r²SCAN gives monoclinic In8TeSSe6 (#8) a hole mass (harmonic mean over directions) of 0.235 m_e.
GGA-PBE predicts that TiSi3Ge4 (P-43m) has a calculated band gap of 0.3 eV.
PBE+D3(BJ) predicts that calcite lutetium borate (#167) (+1% (0001) biaxial strain) has a calculated band gap of 5.2 eV.
GGA-PBE gives TiGe2O6 (C2) (-3% biaxial strain in the (010) plane, other dimensions held) a calculated smallest direct gap of 4.180 eV.
Measurements on RuAl (Pm-3m) at ambient pressure find a volume of 13.39 Å³/atom (diffraction). PET-OMat-S (machine-learned potential) gives B2 RuAl (Pm-3m) (at 6 GPa) a volume of 13 Å³ per atom.
PET-OMAD-S (machine-learned potential) gives tetragonal AgTiSi2 (#129) a volume of 15 Å³ per atom.
HSE06@PBE gives orthorhombic Al3Ga3P4As2 (#25) (+2% uniaxial deformation along [010], cell otherwise fixed) a calculated band gap of 1.9 eV.
DFT-LDA predicts that tetragonal ZrHfC2 (#123) has a volume of 12 Å³ per atom.
GGA-PBE predicts that trigonal GaInSbAs (#156) has a formation energy of -0.2 eV per atom.
GGA-PBE predicts that orthorhombic Al3YLa2O9 (#65) (-1.6% (001) biaxial strain) has a longest distance from Al to its first shell of neighbours of 1.915 Å and a strain normal to the (001) plane of 1.217 %.
PET-OMat-S+D3(BJ) (machine-learned potential) predicts that rhombohedral Al2NP (#160) (+2% (11-20) biaxial strain, out-of-plane dimension fixed) has an energy relative to the unstrained cell of 11.27 meV/atom and a mean in-plane stress, positive in tension of 5.756 GPa.
GW (G0W0@PBE) gives trigonal Al2PAs (#156) (uniaxial [0001] strain of -1%) a calculated smallest direct gap of 2.709 eV.
r²SCAN predicts that trigonal In6PAs5 (#156) (-2.4% (0001) biaxial strain) has a lowest optical phonon at the zone centre (negative if imaginary) of 28.32 cm⁻¹.
MACE-MPA-0 (machine-learned potential) predicts that rhombohedral Mg4PbSeTe4 (#160) has a volume of 35 Å³ per atom.
HSE06@PBE predicts that a freestanding sheet of yttrium chloride (+1.5% in-plane biaxial strain) has a calculated smallest direct gap of 6.828 eV.
GGA-PBEsol predicts that monoclinic AlGa3In2P6 (#8) (uniaxial [010] strain of -1.5%) has a volume of 22 Å³ per atom.
DFT-LDA gives zinc-blende germanium carbide (#216) (-0.75% (110) biaxial strain) a hole mass (harmonic mean over directions) of 0.361 m_e, an energy relative to the unstrained cell of 2.416 meV/atom and a mean in-plane stress, positive in tension of -3.749 GPa.
r²SCAN gives rhombohedral ZnCdSeTe (#160) (+2.4% (10-10) biaxial strain) a volume of 29 Å³ per atom.
r²SCAN gives HfZrTiN3 (P-3m1) (P-3m1 order with 0% unlike pairs) (remark: doubtful: it includes the strain energy of another functional's geometry) an energy relative to the P3m1 order of 5.175 meV/atom.
DFT-LDA gives tetragonal AlFe2Mo (#139) (+2.25% (001) biaxial strain, out-of-plane dimension fixed) a magnetic moment of 0.0 μB per atom.
GGA-PBE gives monoclinic HfMg4SiO8 (#12) (pressurized to 16 GPa) an electron effective mass of 0.47 electron masses.
GGA-PBEsol gives orthorhombic CoIr3 (#65) a magnetic moment of 0.0 μB per atom.
WC gives tetragonal MnLa2SiO6 (#123) a magnetic moment of 0.3 μB per atom.
PET-MAD-S 1.6 (machine-learned potential) gives tetragonal Pd3YGe (#99) a lowest optical phonon at the zone centre (negative if imaginary) of 82.97 cm⁻¹.